First-principles data

We ran r2SCAN on intermetallic ScAg12 in Im-3 and found that its mass density is 9.46 g/cc, its energy above the convex hull of competing phases is 111 meV atom⁻¹, its atomization energy per atom is 2.92 eV per atom and its DOS at EF is 0.45 per eV per atom.

We ran r2SCAN on SrTa2O6 in I4/mmm and found that its mass density is 7.33 g/cc, its energy above the convex hull of competing phases is 50 meV atom⁻¹ and its atomization energy per atom is 7.11 eV per atom.

We ran r2SCAN on intermetallic ZrPd6Sn in Fm-3m and found that its calculated VBM–CBM gap is 0.00 eV.

We ran HSEsol on Be2B2O5 in P21 and found that its calculated Eg (direct) is 10.51 eV, its mass density is 3.18 g/cc and its energy above the convex hull of competing phases is 35 meV atom⁻¹.

In experiments on PbHfO3 (perovskite, Pbam), the band gap is 3.4 eV (optical measurement). We ran PBEsol on lead hafnate in Pnma and found that its calculated VBM–CBM gap is 2.63 eV.

When the (130) surface of intermetallic Ta4PtZn2 in Cmmm is calculated with r2SCAN, the surface energy is 2.51 J/m2.

We ran G0W0 with spin-orbit coupling on ScInO3 (scandium indium oxide) in R-3 and found that its calculated VBM–CBM gap is 5.27 eV.

We ran r2SCAN on intermetallic Cu3In in P63/mmc and found that its volume per atom is 13.8 Å3/atom.

We ran r2SCANh on Al2UO6 (aluminum uranium oxide) in P-31m and found that its calculated Eg (direct) is 2.73 eV, its calculated electronic band gap Eg with SOC included is 2.48 eV, its mass density is 6.95 g/cc and its energy above the convex hull of competing phases is 25 meV atom⁻¹.

We ran r2SCAN on Y6Hf12Ga4N9 in C2/m and found that its bulk modulus is 155 GPa.

When TaWSe4 (tantalum tungsten selenide) in P-3m1 is calculated with r2SCAN+D4, the volume per atom is 21.6 Å3/atom.

When Ba3SrTi4O12 (barium strontium titanium oxide) in I4mm is calculated with r2SCAN, the E_f is -3.41 eV per atom.

We ran r2SCAN+D4 on LiC6H4O3N·H2O in P21/c and found that its mass density is 1.60 g/cc and its energy above the convex hull of competing phases is 257 meV atom⁻¹.

We ran G0W0 with spin-orbit coupling on Al2BaSiO6 in R32 and found that its calculated VBM–CBM gap is 7.45 eV.

When Y6O6(CN2)2Te in P-3m1 is calculated with DD-RSH-CAM with spin-orbit coupling, the offset of the lowest direct gap above the band gap calculated with DD-RSH-CAM is 0.00 eV.

When the (001) surface of Ti2Sb3Se2S2 in P-1 is calculated with r2SCAN+D4, the surface energy is 0.15 J/m2.